Crystal  Symmetry  Case  Theory  Remark  Result  measured
V6RhGa  Pm-3, no. 200  -1.5% isotropic strain within the (110) plane  DFT (PBEsol)  -  volume 13 Å³/atom  -
ordered TaMo0.5W0.5SiC3  Cm, no. 8  +2.4% isotropic strain within the (001) plane  SevenNet-l3i5 (machine-learned potential)  -  volume 13 Å³/atom  -
Au3PSe4  Pmn2_1, no. 31  -  r2SCAN meta-GGA  -  theoretical smallest direct gap 0.755 eV  -
ordered TiSbTe0.5Se0.5  Imm2, no. 44  P = 1 GPa  r2SCAN+rVV10  -  density of states within about 0.2 eV of the Fermi level 0.193 states/eV per atom  -
MgCdZnSe3  P6_3mc, no. 186  P = 6 GPa  evGW0@r2SCAN  -  theoretical band gap 2.7 eV  -
C6H8N10O10  P-1, no. 2  +1% isotropic strain within the (001) plane  rVV10  -  energy relative to the unstrained cell 0.186 meV/atom; mean in-plane stress, positive in tension 0.285 GPa  -
Pt5Zn3  Pbam, no. 55  in the Pt5Al3 lattice  PET-OMAD-S (machine-learned potential)  -  shear modulus (Hill average) 60.64 GPa; Young's modulus (Hill average) 164.9 GPa; Poisson's ratio (Hill average) 0.360; longitudinal speed of sound in a polycrystal 4.044 km/s; transverse speed of sound in a polycrystal 1.892 km/s; elastic Debye temperature 261.0 K  -
GeBiSbSe4  -  sheet  sX-LDA  doubtful  electron affinity 6.0 eV  -
IrZrTe4  P2/m  -  DFT-LDA  -  density of states within about 0.2 eV of the Fermi level 0.465 states/eV per atom  -
Mn2Rh3As  P-3m1  on the lattice of Mn2Rh3Sb  TM  -  magnetic moment 1.7 μB/atom  -
AuAl  P2_1/m, no. 11  ε_[001] = +1%, uniaxial  HSE06 hybrid DFT  -  theoretical band gap 0.0 eV  unstrained AuAl (monoclinic B31, P21/m): band gap 0 eV (metallic, no gap)
ordered Cd0.25Hg0.75Te  I-42m, no. 121  +2% isotropic strain within the (100) plane  HSE06 hybrid DFT  -  theoretical band gap 0.2 eV  -
YBr3  P6_3/m, no. 176  in the CeBr3 lattice  DFT-LDA  doubtful  hole mass (harmonic mean over directions) 1.836 m_e  -
N  P6_3/mmc, no. 194  P = 0.5 GPa  DD-PBE0  -  theoretical band gap 13.9 eV  N2 (Pa-3): optical gap 8.5 eV (film, 6 K, VUV absorption)
Cs2Cd2PBi  P4mm  -  TM  -  theoretical band gap 0.0 eV  -
CdMnS2  R3m, no. 160  -  DFT (PBEsol)  not the ground state  magnetic moment 1.2 μB/atom  -